Simulation summary

crystal; symmetry; system; theory; remark; bulk resistivity at room temperature [uOhm cm]; measured
CaNiAu; No. 74; -; DFT (PBEsol); -; 15.8; -
W4Rh; R-3m; -; DFT (r2SCAN); -; 47.9; -
Lu2PdAl6; No. 164; -; DFT (PBEsol); -; 31.9; -
CuSbTe; No. 31; lattice fixed to that of NiSbTe; DFT (r2SCAN); -; 34.4; -
Au7Sn; Fm-3m; on the lattice of Pt7Sn; DFT (PBEsol); -; 9.4; -
Ta2TiW3; Cmmm; -; DFT (r2SCAN); -; 15.8; -
TaV3Ga2C2; No. 156; -; DFT (r2SCAN); -; 26.9; -
CaCdCu4; No. 216; -; DFT (PBEsol); -; 12.7; -
ZrTaAg; No. 129; -; DFT (PBEsol); -; 27.1; -
strontium disilicide (SrSi2); No. 164; -; DFT (r2SCAN); -; 25.2; -
Co2Si2Ge; No. 164; -; DFT (PBEsol); -; 34.0; -
Ru5Cu; No. 189; lattice fixed to that of Ru5Pt; DFT (PBEsol); -; 30.5; -
Pd2Ag2Al; No. 139; -; DFT (PBEsol); -; 3.7; -
LaCuO3; No. 167; -; DFT (r2SCAN); -; 27.6; -
Hf2WB2; No. 127; -; DFT (r2SCAN); -; 14.5; -
HfGe; No. 194; from an initial WZ structure; DFT (PBEsol); doubtful; 27.1; HfGe (Pnma): resistivity = 160 μΩ cm (polycrystal, 293 K, four-probe)
VW2NbSi8; No. 123; -; DFT (r2SCAN); -; 17.4; -
hcp titanium; -; -; DFT (PBEsol); -; 51.4; resistivity = 42 μΩ cm (293 K, handbook value)
Zr3Ga; No. 221; -; DFT (r2SCAN); doubtful: two programs disagree under PBEsol; 33.2; -
Y2Ni2Si; No. 71; -; DFT (r2SCAN); -; 43.5; -
Ba2ZrNbO6; No. 225; at a pressure of 4 GPa; DFT (PBEsol); -; 13.5; -
ordered Hf0.5Zr0.5Cu; No. 99; -; DFT (PBEsol); -; 16.6; -
W3Mo; Immm; -; DFT (PBEsol); -; 5.2; -
MgV2Ga4; No. 139; -; DFT (r2SCAN); -; 27.3; -
Sr2NiCu; No. 38; -; DFT (r2SCAN); -; 17.6; -
molybdenum diphosphide (MoP2); No. 36; strained +2.25% in shear between [001] and [010]; DFT (r2SCAN); doubtful; 39.6; unstrained MoP2 (orthorhombic Cmc21): resistivity = 25.78 μΩ cm (single crystal, 300 K, four-probe resistivity)
AgCuZn4; No. 12; -; DFT (r2SCAN); -; 5.0; -
AuPd; No. 51; lattice fixed to that of AuAg; DFT (PBEsol); -; 6.9; unstrained AuPd (alloy, Fm-3m): resistivity = 23.53 μΩ cm (293 K, recommended value from a critical evaluation of measurements)
Ta2ZrN3; No. 194; -; DFT (PBEsol); -; 22.2; -
LaOs2Si2; No. 139; -; DFT (PBEsol); -; 17.2; -
Mo4Cu; No. 87; -; DFT (PBEsol); -; 39.1; -
MgAl5; No. 189; -; DFT (PBEsol); -; 4.3; -